DFT results

In experiments on Li (Im-3m), the volume is 21.63 Å³/atom (293 K, diffraction). When Li [Im-3m] (started as I-43d) is calculated with r²SCAN, the cell volume per atom is 21.0 Å3/atom.
We ran GGA-PBEsol on IrCuAl2 [P4/mmm] and found that its bulk modulus B_0 is 181 GPa.
When C15 HfW2 [Fd-3m] is calculated with r²SCAN, the density of states within about 0.2 eV of the Fermi energy is 0.392 states/eV per atom.
When Pt2Al3 [P-3m1] (-0.5% [0001] uniaxial strain) is calculated with r²SCAN, the ρλ along the c-axis is 28.25 10⁻¹⁶ Ω m², the elastic strain energy is 0.330 meV/atom and the uniaxial tensile stress (negative in compression) is -1.370 GPa.
When potassium telluride (K2Te) [Fm-3m] (at p = 3 GPa) is calculated with HSE06@PBE, the calculated band-gap energy is 3.33 eV.
When CaAgTeF [P4/nmm] is calculated with GGA-PBEsol, the bulk modulus B_0 is 60 GPa.
When brucite MgH2O2 [P-3m1] (+0.5% uniaxial strain along [11-20]) is calculated with PBE+D3(BJ), the calculated direct band gap is 4.560 eV.
We ran SCAN on Cd4TeS3 [P-43m] and found that its cell volume per atom is 27.5 Å3/atom.